Simulation summary

| Compound | Space group | System | expt. | Method | Remark | Result |
|---|---|---|---|---|---|---|
| LaAg2GeSi | I4mm | +1.2% biaxial strain in the (001) plane | - | r2SCAN | - | atomic volume 21 Å³/atom |
| orthorhombic InAl$_4$As$_3$Sb$_2$ | Imm2, no. 44 | - | - | PBEsol | - | formation energy per atom -0.2 eV atom⁻¹ |
| TiZrSSe3 | P3m1 | on the lattice of TiPtSSe3 | - | LDA | - | computed electronic band gap 0.0 eV |
| tetragonal PdAuAgIn | I$\bar{4}$m2, no. 119 | - | - | PBEsol | - | bulk elastic modulus 142 GPa |
| monoclinic Sr$_2$AgAuPSb | Cm, no. 8 | - | - | r2SCAN | doubtful | density of states within about 0.4 eV of the Fermi energy 0.106 states/eV per atom |
| kesterite Cu$_2$ZnSnSe$_4$ | I$\bar{4}$, no. 82 | uniaxially strained by -1% along [001] | unstrained Cu2ZnSnSe4 (I-4): thermal conductivity = 3.2 W/(m K) | PET-OMAD-S (machine-learned potential) | - | average lattice thermal conductivity at 300 K 6.375 W/mK; basal-plane (⊥ c) lattice thermal conductivity at T = 300 K 6.378 W/mK; lattice thermal conductivity κ$_L$ along c at 300 K 6.370 W/mK; κ$_l$,avg (300 K, no isotope scattering) 6.458 W/mK |
| RhPdNi2Ge2 | P4mm | - | - | r2SCAN | - | phonon-limited basal-plane resistivity at 300 K 20.90 μΩ-cm; c-axis ρ$_e$-ph at 300 K 20.55 μΩ-cm; electron-phonon coupling parameter 0.222; electron mean free path at 300 K 8.314 nm |
| rhombohedral PdNi$_2$Sn$_4$ | R$\bar{3}$m, no. 166 | - | - | PBEsol | - | computed electronic band gap 0.0 eV |
| In5Ga2N7 | I-4m2 | - | - | PET-OMAD-S (machine-learned potential) | - | atomic volume 14 Å³/atom |
| LaCuAu2 | I4/mmm | - | - | mBEEF | - | formation energy per atom -0.5 eV atom⁻¹ |
| tetragonal Cu$_2$ZnZrSe$_4$ | I$\bar{4}$2m, no. 121 | under +1.5% shear between [001] and [100] | - | r2SCAN | doubtful | low-frequency dielectric constant 12 |
| monoclinic SnPtS$_3$Se | Cm, no. 8 | uniaxially strained by +3% along [001] | - | r2SCAN+D3(BJ) | without LO-TO splitting | highest-frequency Γ mode without LO–TO splitting 328 cm⁻¹ |
| 2H-NbS$_2$ | - | under biaxial strain of +1.2% in the (0001) plane | unstrained NbS2 (3-layer polytype, R3m): highest zone-centre phonon = 450 cm⁻¹ (Raman spectroscopy) | HSE06+D3(BJ) | without LO-TO splitting | highest-frequency Γ mode without LO–TO splitting 428 cm⁻¹ |
| trigonal BaCa$_3$Al$_8$ | P3m1, no. 156 | - | - | PET-OMat-S (machine-learned potential) | - | lowest ω$_{opt}$(Γ) (< 0 if imaginary) 95.77 cm⁻¹ |
| tetragonal LuScZnIn | I4/mmm, no. 139 | - | - | r2SCAN | - | formation energy per atom -0.5 eV atom⁻¹ |
| LiBa2NbO6 | Fm-3m | - | - | MACE-MPA-0 (machine-learned potential) | - | bulk elastic modulus 78 GPa |
| Cd6Zn2Se5Te3 | P3m1 | - | - | PBEsol | - | bulk elastic modulus 49 GPa |
| cubic TiV$_2$Au | F$\bar{4}$3m, no. 216 | - | - | RPA@r2SCAN | - | formation energy per atom 0.0 eV atom⁻¹ |
| MnRuNiAl | F-43m | +0.75% uniaxial strain along [001] | - | PBEsol | - | density of states within about 0.2 eV of the Fermi energy 0.667 states/eV per atom; average Fermi velocity 1.586 10⁵ m/s; DOS spin polarization near E$_F$ 71.73 %; max. atomic spin moment m$_s$ 3.111 Bohr magnetons; strain energy 0.363 meV/atom; uniaxial stress σ (positive in tension) 1.218 GPa |
| tetragonal Zr$_2$TiHfN$_4$ | I4/mmm, no. 139 | - | - | r2SCAN | - | formation energy per atom -1.9 eV atom⁻¹ |
| hexagonal WZrGe$_2$ | P$\bar{6}$m2, no. 187 | - | - | PET-OMAD-S (machine-learned potential) | doubtful: it relaxed to a cell whose proportions differ from the given one's by over 8% | Hill-averaged shear modulus G$_H$ 45.03 GPa; Young's modulus E in the Hill approximation 121.6 GPa; elastic stiffness constant C$_{11}$ 145.5 GPa; elastic stiffness constant C$_{12}$ 109.9 GPa; elastic stiffness constant C$_{13}$ 151.0 GPa; elastic stiffness constant C$_{33}$ 248.2 GPa |
| monoclinic ScBrI$_2$ | C2/m, no. 12 | - | - | HSE06+D3 | without LO-TO splitting | highest-frequency Γ mode without LO–TO splitting 265 cm⁻¹ |
| cubic HfRh$_2$Zn | Fm$\bar{3}$m, no. 225 | - | - | r2SCAN | - | electron-phonon coupling parameter 0.094; electron mean free path at 300 K 28.17 nm |
| rhombohedral ZnAg | R$\bar{3}$m, no. 166 | - | - | LDA | - | density of states within about 0.2 eV of the Fermi energy 0.275 states/eV per atom; average Fermi velocity 11.93 10⁵ m/s; direction-averaged Drude plasma frequency 8.872 eV; bare in-plane plasma frequency ω$_p$,ab 8.579 eV; c-axis Drude plasma frequency 9.430 eV; product of resistivity and electron mean free path, averaged over directions 8.577 10⁻¹⁶ Ω m² |
| Na3In3SeS5 | P31m | at 2 GPa | - | HSE06 | - | computed smallest direct gap 3.029 eV |
| trigonal Fr$_2$ZnCdI$_6$ | P$\bar{3}$m1, no. 164 | - | - | PBEsol | - | harmonic average of the effective mass of holes over crystal directions 0.730 m0; elastic stiffness constant C$_{11}$ 23.37 GPa; elastic stiffness constant C$_{12}$ 8.94 GPa; elastic stiffness constant C$_{13}$ 4.39 GPa; elastic stiffness constant C$_{33}$ 28.91 GPa |
| tetragonal CdGa$_2$ | I4$_1$/amd, no. 141 | - | - | HSE06 | - | density of states within about 0.4 eV of the Fermi energy 0.355 states/eV per atom |
| orthorhombic KNa$_2$ZnH$_5$ | Immm, no. 71 | -1.5% biaxial strain in (001), no Poisson relaxation | - | PBEsol | without LO-TO splitting | highest-frequency Γ mode without LO–TO splitting 1363 cm⁻¹ |
| tetragonal LuSc$_2$InN | P4/mmm, no. 123 | - | - | AM05 | - | atomic volume 18 Å³/atom |
| cubic TlTaF$_6$ | Fm$\bar{3}$m, no. 225 | - | - | SCAN | - | computed electronic band gap 5.6 eV |
| tetragonal Ti$_3$Cu$_4$ | I4/mmm, no. 139 | under biaxial strain of -2% in the (001) plane | unstrained Ti3Cu4 (I4/mmm): ordered moment = 0.17 μB (single crystal, for Ti, 5 K, single-crystal neutron diffraction) | r2SCAN | - | density of states within about 0.2 eV of the Fermi energy 0.413 states/eV per atom; DOS spin polarization near E$_F$ -1.10 %; max. atomic spin moment m$_s$ 0.421 Bohr magnetons; strain energy 7.202 meV/atom; average in-plane stress (σ$_{xx}$ + σ$_{yy}$)/2 (tensile > 0) -4.092 GPa |
| monoclinic RbBe$_2$F$_5$ | C2, no. 5 | under +4.5% shear between [001] and [010] | - | r2SCAN | - | low-frequency dielectric constant 5 |